Simulation summary

| Crystal | Symmetry | Case | Functional | Remark | Result | observed |
|---|---|---|---|---|---|---|
| InSbNAs | P3m1 | on the lattice of InGaNAs | LDA | - | calculated energy band gap 0.00 eV | - |
| A7 Sb | - | at 1 gigapascals | PBEsol+D3 | - | mean atomic volume 28.5 Å³/atom | Sb (R-3m) at ambient pressure: volume 30.21 Å³/atom (299 K, diffraction) |
| TaNbC | P3m1, No. 156 | - | PBEsol | - | density of states N(E) averaged over approximately E_F ± 0.2 eV 0.306 states/eV per atom; average v_F 3.486 10⁵ m/s; G_VRH 125.1 GPa; VRH-averaged elastic modulus E 322.3 GPa; second-order elastic constant C11 463.6 GPa; second-order elastic constant C12 159.1 GPa | - |
| Li2InGaTe4 | I-4, No. 82 | - | PBEsol+D3(BJ) | doubtful: it includes the strain energy of another functional's geometry | energy relative to the composition-weighted average of LiGaTe2 and LiInTe2 in their I-42d forms 1.132 meV per atom | - |
| rock-salt PbSe | - | +2.25% equibiaxial strain in (001), other strain components zero | r2SCAN | - | electron band mass 0.16 m0 | unstrained PbSe (Fm-3m): electron mass 0.3 m_e (average weighted mass) |
| Al2AsSb | P-4m2 | +2% biaxial strain in the (001) plane, other dimensions held | PBEsol | - | total energy per atom referenced to zero strain 8.537 meV per atom; average in-plane normal stress (+ tensile, − compressive) 2.543 GPa | - |
| ordered Si0.5Sn0.5 | P-6m2, No. 187 | (0001) in-plane biaxial strain of -1.6% | TPSS | - | mean atomic volume 26.9 Å³/atom | - |
| BAl2P2As | P3m1, No. 156 | - | WC | - | electron band mass 0.34 m0 | - |
| fcc Ir | Fm-3m | at 2.5 GPa | PBE | - | mean atomic volume 14.4 Å³/atom | Ir (Fm-3m) at ambient pressure: volume 14.15 Å³/atom (diffraction) |
| Pb3SiO8 | Immm, No. 71 | - | r2SCAN | - | average nearest-neighbor distance around Si (CN = 6) 1.849 Å | - |
| PbSnTe2 | R-3m, No. 166 | - | PBEsol | - | second-order elastic constant C33 67.88 GPa; second-order elastic constant C44 48.27 GPa; Hill-averaged Poisson ratio 0.236; longitudinal sound speed in the polycrystalline material 3.372 km s⁻¹; transverse acoustic velocity v_T in polycrystalline form 1.982 km s⁻¹; elastic-constant Debye temperature T_D 205.4 K | Pb0.50Sn0.50Te (alloy, NaCl structure, Fm-3m): Debye temperature 181.7 K (from elastic constants, from room-temperature elastic constants) |
| WC-type NbN | - | - | LDA | - | second-order elastic constant C33 841.8 GPa; second-order elastic constant C44 243.6 GPa; Hill-averaged Poisson ratio 0.227; longitudinal sound speed in the polycrystalline material 8.885 km s⁻¹; transverse acoustic velocity v_T in polycrystalline form 5.279 km s⁻¹; elastic-constant Debye temperature T_D 795.2 K | NbN (hexagonal epsilon-NbN, P63/mmc): Poisson's ratio 0.272 (ceramic, 300 K, ultrasonic interferometry), longitudinal speed of sound 8.77 km/s (ceramic, 300 K, ultrasonic interferometry), transverse speed of sound 4.91 km/s (ceramic, 300 K, ultrasonic interferometry), Debye temperature 738 K (ceramic, 300 K, from elastic constants, ultrasonic interferometry) |